Simulation summary

With HSE06 hybrid DFT, we obtain for Cs3Bi5O9 (P31m) a calculated smallest direct band-gap energy Eg,dir of 3.09 eV.

Calculations on Au4SnS2F4 (P4/mnc) with HSE06 hybrid DFT yield a calculated smallest direct band-gap energy Eg,dir of 2.02 eV.

With HSE06 hybrid DFT, we obtain for ZnB2O4 (I-42d) a calculated smallest direct band-gap energy Eg,dir of 5.65 eV.

With r2SCANh, we obtain for GaAl3O6 (Ia-3) a calculated smallest direct band-gap energy Eg,dir of 6.30 eV, a calculated density of 4.56 g/cm3 and a formation energy with respect to competing phases of 59 meV atom⁻¹. Measurements on GaAl3O6 (alloy, R-3c) find a band gap of 7.88 eV (film, XPS energy-loss onset).

With HSE06 hybrid DFT, we obtain for Ca5Cu2Ga2As4S2 (R3m) a calculated smallest direct band-gap energy Eg,dir of 0.44 eV.

With HSE06 hybrid DFT, we obtain for BeSi4O9 (C2) a calculated smallest direct band-gap energy Eg,dir of 7.72 eV, a calculated density of 2.61 g/cm3 and a formation energy with respect to competing phases of 28 meV atom⁻¹.

With HSE06 hybrid DFT, we obtain for La3AsS3 (R3c) a calculated smallest direct band-gap energy Eg,dir of 1.45 eV and a calculated Eg^SOC of 1.40 eV.

Calculations on TlYSe2 (P-3m1) with HSE06+D3 yield a calculated smallest direct band-gap energy Eg,dir of 2.51 eV, a calculated Eg^SOC of 0.61 eV, a calculated density of 6.70 g/cm3 and a formation energy with respect to competing phases of 38 meV atom⁻¹. As measured, TlYSe2 (monoclinic) has a density of 6.34 g/cm³ (X-ray).

Calculations on Bi2Sb2SiO8 (Pcca) with HSE06 hybrid DFT yield a calculated smallest direct band-gap energy Eg,dir of 2.91 eV and a calculated Eg^SOC of 2.81 eV.

With HSE06 hybrid DFT, we obtain for SiO2 (Ibam) a calculated smallest direct band-gap energy Eg,dir of 7.82 eV. Experiment gives SiO2 (P42/mnm) an optical gap of 8.75 eV (single crystal, 290 K, optical absorption threshold).

With HSE06 hybrid DFT, we obtain for Sr8Sb5Br (I-4) a calculated smallest direct band-gap energy Eg,dir of 1.57 eV.

Calculations on Ga2TaSbO8 (Pc) with HSE06 hybrid DFT yield a calculated smallest direct band-gap energy Eg,dir of 4.03 eV and a calculated Eg^SOC of 4.04 eV.

Calculations on Hg3Te2Cl2 (I213) with HSE06 hybrid DFT yield a calculated smallest direct band-gap energy Eg,dir of 2.87 eV. Measurements on it find a smallest direct gap of 2.82 eV (295 K, absorption edge).

With HSE06 hybrid DFT, we obtain for BeB2O4 (Pc) a calculated smallest direct band-gap energy Eg,dir of 9.94 eV, a calculated density of 3.18 g/cm3 and a formation energy with respect to competing phases of 19 meV atom⁻¹.

Calculations on BaLu2S4 (Pnma) with HSE06 hybrid DFT yield a calculated smallest direct band-gap energy Eg,dir of 2.60 eV and a calculated Eg^SOC of 2.58 eV.

With r2SCAN+U, we obtain for K3Mo4O12 (C2/m) a calculated smallest direct band-gap energy Eg,dir of 2.71 eV.